First-principles data

Experimentally, Si3N4 (amorphous) at ambient pressure has a band gap of 5.0 eV (approximate value). At the GGA-PBE level, willemite-II silicon nitride (No. 220) (at 12 GPa) shows a computed band gap of 4.2 eV.

At the HSE level, monoclinic lutetium tantalate (LuTaO$_4$) (No. 4) shows a computed smallest direct gap of 4.932 eV.

According to r²SCAN, orthorhombic LaPt$_2$GeSi (No. 25) (+4.5% biaxial strain in the (100) plane) has a density of states within about 0.2 eV of the Fermi level of 0.522 states/eV per atom.

Experimentally, unstrained Au (Fm-3m) has a band gap of 0 eV (a metal, no gap). According to GGA-PBE, 2H-gold (-0.8% biaxial strain in the (11-20) plane) has a computed band gap of 0.0 eV.

At the SevenNet-l3i5 (machine-learned potential) level, Pd3Ni3Mn2N2 (P4mm) (+1.6% uniaxial strain along [001]) shows a volume of 13 Å³/atom.

According to GGA-PBEsol, rhombohedral ordered Ga$_{0.5}$Al$_{1.5}$O$_3$ (No. 146) (+1% uniaxial strain along [0001]) has a mean transverse strain of -0.199 %.

At the optB88-vdW level, orthorhombic ordered Ta$_{0.5}$Nb$_{0.5}$As (No. 44) (+0.5% biaxial strain in the (001) plane) shows an energy relative to the unstrained cell of 0.797 meV/atom and a mean in-plane stress, positive in tension of 1.463 GPa.

According to GFN1-xTB (tight binding), orthorhombic ordered W$_{0.25}$Mo$_{0.75}$S$_2$ (No. 44) (remark: doubtful: it relaxed to a cell whose proportions differ from the given one's by over 8%) has a mean electron effective mass of 0.83 m_e.

At the GGA-PBE level, orthorhombic Ta$_2$VSi$_6$ (No. 21) (-1.5% biaxial strain in the (001) plane) shows a lattice constant a of 4.646 Å, a lattice constant b of 8.151 Å, a lattice constant c of 6.568 Å, a density of 7.762 g/cm³, a mean distance to the nearest neighbour of 2.536 Å and a shortest distance from Si to its first shell of neighbours of 2.515 Å.

According to r²SCAN, trigonal InBP$_2$ (No. 164) has a density of states within about 0.2 eV of the Fermi level of 0.323 states/eV per atom.

At the GGA-PBEsol level, PtRuNi2Si4 (Pm) shows a formation energy of -0.7 eV/atom.

At the rev-vdW-DF2 level, an atomically thin sheet of MgC$_{12}$ (remark: doubtful) shows a work function of 4.3 eV.

According to GGA-PBE, Mg2CdZn3O6 (P3m1) (+2% biaxial strain in the (11-20) plane, other dimensions held) has a hole mass (harmonic mean over directions) of 1.175 m_e, an energy relative to the unstrained cell of 8.497 meV/atom and a mean in-plane stress, positive in tension of 6.493 GPa.

At the GGA-PBEsol level, orthorhombic Ru$_3$Ni (No. 71) shows a density of states within about 0.2 eV of the Fermi level of 1.119 states/eV per atom and a mean Fermi velocity of 3.434 10⁵ m/s.

At the GGA-PBE level, CuPt-ordered GaAlAs2 (R3m) shows a density of 4.333 g/cm³, a mean distance to the nearest neighbour of 2.483 Å, a lattice constant a of 4.058 Å, a lattice constant c of 19.87 Å and a mean distance from the As site to its 4 nearest neighbours of 2.485 Å.

At the TPSS level, hexagonal ordered MnSe$_{0.5}$Te$_{0.5}$ (No. 187) (+2.4% biaxial strain in the (0001) plane) shows a net magnetic moment of 0.0 μB/atom.

At the GGA-PBEsol level, L10 NiFe (P4/mmm) (+2.4% biaxial strain in the (001) plane) shows a strain normal to the (001) plane of -2.411 %.

At the WC level, orthorhombic ordered W$_{0.5}$Mo$_{0.5}$ (No. 65) (-1.2% biaxial strain in the (001) plane) (remark: doubtful) shows an energy relative to the unstrained cell of 7.531 meV/atom.

At the r²SCAN level, monoclinic RbCoGe$_3$O$_8$ (No. 5) shows a net magnetic moment of 0.0 μB/atom.

At the r²SCAN level, anatase-type zirconia (remark: doubtful: it includes the strain energy of another functional's geometry) shows an energy relative to the fluorite structure of -7.60 meV/atom.

At the HSE06@PBE level, a sheet of Hf2ZrS2Se4 shows a computed smallest direct gap of 2.491 eV.

At the GGA-PBEsol level, trigonal CdZnSSe (No. 156) (on the lattice of HgZnSSe) shows a bulk modulus of 59 GPa.

At the optB88-vdW level, orthorhombic Ta$_3$VS$_{10}$ (No. 25) shows a volume of 22 Å³/atom.

According to GGA-PBE, orthorhombic TmCr$_5$Ga$_7$ (No. 44) has a volume of 15 Å³/atom.

According to r²SCAN, ZrTiN2 (R-3m) has a density of 6.413 g/cm³, a mean distance to the nearest neighbour of 2.189 Å, a lattice constant a of 3.133 Å, a lattice constant c of 15.27 Å and a shortest distance from Ti to another atom of 2.165 Å.

At the r2SCAN+rVV10 level, Ge2Si5C5 (Cm) (remark: doubtful: it includes the strain energy of another functional's geometry) shows a formation energy of 0.6 eV/atom.

According to GGA-PBE, an atomically thin sheet of germanium selenide (GeSe) has an electron affinity of 3.4 eV.

At the PET-OMAD-S (machine-learned potential) level, In10GaGe (C2) shows a formation energy of 0.1 eV/atom.

According to GGA-PBE, tetragonal Bi$_2$MnAlO$_6$ (No. 123) (at 8 GPa) has a lattice constant a of 3.810 Å, a lattice constant c of 7.524 Å, a density of 9.058 g/cm³ and a mean distance to the nearest neighbour of 2.041 Å.

According to MS2, cubic MnGa$_4$ (No. 229) has a formation energy of -0.2 eV/atom.

At the r²SCAN level, sulvanite-type Cu3TaSe4 (P-43m) (+1.6% uniaxial strain along [111]) shows a mean electron effective mass of 1.06 m_e.

At the LDA level, monoclinic ScIn$_2$BN$_4$ (No. 12) (remark: doubtful) shows a hole mass (harmonic mean over directions) of 0.670 m_e.